Q: What does rigid-ion Morse (force field) give for Ba2SrTi3O9 [Cmmm] (-1.2% uniaxial strain along [010])?
A: The V/N is 12.5 Å³/atom.

Task: estimate the PBEsol result for alpha-quartz SiO2 [P3221].
Answer: V/N 12.9 Å³/atom
In the lab, SiO2 (P3221) shows a volume of 12.58 Å³/atom (diffraction).

Q: What does PBEsol give for GeSi9C4 [Cm] (+1% biaxial strain in the (100) plane)?
A: The V/N is 14.2 Å³/atom.

Q: What does PET-OMat-S (machine-learned potential) give for TlGaBi2 [P4/mmm] (+1.6% uniaxial strain along [100])?
A: The V/N is 29.7 Å³/atom.